compound	symmetry	system	expt.	theory	result
AsIn<sub>3</sub>PSb	Cm, No. 8	-	-	r2SCAN meta-GGA	calculated VBM–CBM gap 0.00 eV
Mo<sub>6</sub>W	R-3, No. 148	-	-	MACE-MPA-0 (machine-learned potential)	cell volume per atom 15.7 Å^3/atom
Lu<sub>2</sub>O<sub>7</sub>Si<sub>2</sub>	Fd-3m, No. 227	-	Lu2O7Si2 (C2/m): volume 12.51 Å³/atom (293 K, diffraction)	MACE-MPA-0 (machine-learned potential)	cell volume per atom 9.9 Å^3/atom
GeI2	-	sheet	-	DFT (PBEsol)	valence band maximum below the vacuum level 5.76 eV